Mn3Ta2O8 (I41/a) was studied in HSE06+D3 (remark: D3 may have made this false; in its own antiferromagnetic order), where its net magnetic moment μ equals 0.0 μB per atom. Within PBEsol, FeB-type NiY (Pnma, #62) is found to have a ΔHf of -0.4 eV/atom. Cu12Sb4S13 (I-43m) was studied in r2SCAN+D3, where its net magnetic moment μ equals 0.1 μB per atom. Within r2SCAN+U, monoclinic cupric oxide (remark: the highest of several in any direction; with HSE06's ε∞) is found to have a longitudinal-optical (LO) phonon frequency at the Brillouin zone center of 667 1/cm. calcium gallate (Pna2_1, #33) was studied in PBE, where its optical dielectric constant equals 3.53. L12 trinickel aluminide was studied in OFR2, where its elastic constant C33 equals 283 GPa, its elastic constant C44 equals 149 GPa and its elastic constant C66 equals 149 GPa. Measurements on it find a C44 of 125.8 GPa (cubic, single crystal). Within B3LYP, CsInCl3 (cesium indium chloride) (I4/m, #87) is found to have a ΔHf of -1.6 eV/atom. Within BLYP, hcp dysprosium is found to have an elastic constant C33 of 77.0 GPa, an elastic constant C44 of 22.8 GPa and an elastic constant C66 of 22.7 GPa. Experiment gives it a C33 of 78.6 GPa (hexagonal, single crystal, 298 K), a C44 of 24.27 GPa (α, hcp, single crystal, 298 K, adiabatic) and a C66 of 26.4 GPa (hexagonal, single crystal, 4.2 K). klockmannite CuSe (P63/mmc) was studied in PBE, where its atomic volume equals 21 A^3/atom. Experiment gives it a volume of 19.31 Å³/atom (diffraction). tetragonal LaOCl (P4/nmm) was studied in r2SCAN+D3, where its unit-cell parameter a equals 4.104 Å and its length of lattice vector c equals 6.898 Å. Measurements on LaOCl (P4/nmm) find a = 4.119, c = 6.883 Å (PbFCl type). chalcopyrite copper gallium telluride was studied in OFR2, where its ΔHf equals -0.3 eV/atom. As measured, CuGaTe2 (I-42d) has a formation enthalpy of -168.2 kJ/mol. chalcopyrite cadmium silicon phosphide was studied in PET-MAD, Reuss's bound at 300 K, on a structure that the potential relaxed and DFT didn't, where its bulk modulus B0 equals 74 GPa. In experiments on CdSiP2 (I-42d), the bulk modulus is 97 GPa (chalcopyrite). wurtzite zinc oxide (P6_3mc, #186) was studied in r2SCAN0, where its frequency of the highest optical mode at Γ with LO–TO splitting equals 611 1/cm. When it is measured, the zone-centre LO phonon is 574 cm⁻¹ (wurtzite, A1, bulk sample, Raman spectroscopy). Within optB86b-vdW, LaSbS2Br2 (P21/c) is found to have a unit-cell parameter a of 8.779 Å, a lattice parameter b of 9.197 Å, a length of lattice vector c of 17.071 Å and a lattice angle β of 104.54 deg. Within r2SCAN+rVV10, Cs2AgF4 (cesium silver fluoride) (Cmce, #64) is found to have a ΔHf of -2.4 eV/atom. NaInTe2 (sodium indium telluride) (I4/mcm, #140) (based on the r²SCAN-rVV10 crystal structure) was studied in LC-ωPBE, where its computed E_gap equals 5.6 eV. Within PBE, type-IX clathrate Ba6Ge25 is found to have a ΔHf of -0.3 eV/atom. FeTe2O5Br (P2_1/c, #14) was studied in BLYP (remark: it relaxed far from the starting structure), where its atomic volume equals 31 A^3/atom. When it is measured, the volume is 16.67 Å³/atom (291 K, diffraction). Within r²SCAN, KOH (P21/c) is found to have a cohesion energy of 3.45 eV/atom. When KOH (P21/m) is measured, the cohesive energy is 980.82 kJ/mol (enthalpy of atomisation at 298.15 K). tetragonal BiOCl (P4/nmm) was studied in PBE+D3, where its atomic volume equals 19 A^3/atom. As measured, it has a volume of 18.59 Å³/atom (diffraction). wolframite-type manganese molybdate was studied in revPBE+D3 (remark: D3 may have made this false), where its μ_spin(Mn) equals 3.75 Bohr magnetons. bromellite (beryllium oxide) was studied in B3LYP, where its bulk modulus B0 equals 221 GPa. Experimentally, it has a bulk modulus of 220.1 GPa (adiabatic). UO (Fm-3m) was studied in r2SCAN+D4, where its computed E_gap equals 0.0 eV. strontium gallate (P2_1/c, #14) was studied in revPBE+D3, where its optical dielectric constant equals 3.39.